Compound & Space group & System & Method & Result & observed \\
\hline
trigonal SiSn & P3m1, no. 156 & - & DFT (PBEsol) & volume 27 Å³ per atom & - \\
cuprite (red copper oxide) & - & +3% uniaxial strain along [111], other dimensions held & GW (G0W0 from PBE) & theoretical band gap 1.3 eV & unstrained Cu2O (Pn-3m): band gap 2.17 eV \\
smithsonite (zinc(II) carbonate) & R$\bar{3}$c, no. 167 & +2.25% biaxial strain in the (0001) plane, other dimensions held & DFT (PBEsol) & mean electron effective mass 0.64 electron masses & - \\
orthorhombic InAl$_2$As$_3$ & Imm2, no. 44 & - & r2SCAN meta-GGA & bulk modulus 70 GPa & - \\
trigonal Zn$_2$SeTe & P3m1, no. 156 & - & DFT-LDA & theoretical band gap 0.4 eV & ZnSe0.5Te0.5 (alloy, F-43m): band gap 2.3 eV \\
monoclinic Na$_4$SnO$_3$ & Cc, no. 9 & -2.4% biaxial strain in the (100) plane, other dimensions held & PBEsol+D3(BJ) & hole mass (harmonic mean over directions) 2.153 m_e; energy relative to the unstrained cell 5.954 meV/atom; mean in-plane stress, positive in tension -2.719 GPa & - \\
monoclinic GaInN$_2$ & Cm, no. 8 & - & revPBE & theoretical band gap 0.7 eV & In0.5Ga0.5N (alloy, wurtzite, P63mc): band gap 1.75 eV (film, 295 K, optical absorption) \\
cubic InAuPdBi & F$\bar{4}$3m, no. 216 & - & DFT-LDA & volume 20 Å³ per atom & - \\